compound & space group & system & functional & result & observed \\
\hline
ZrNb2N3 & Immm & +2% biaxial strain in the (001) plane & TPSS & calculated band gap 0.0 eV & - \\
tetragonal Hf$_3$O$_8$Zr & P$\bar{4}$m2, tetragonal & biaxially strained by -1.2% in the (001) plane & PBE & volume 11 Å³ per atom & - \\
24R-CSi & R3m, rhombohedral & biaxially strained by +1% in the (0001) plane & PBEsol & volume 11 Å³ per atom & unstrained CSi (24-layer polytype, R3m): volume 10.37 Å³/atom (diffraction) \\
CuF$_2$ & - & atomically thin sheet & PBEsol+U & ionization potential 8.9 eV & - \\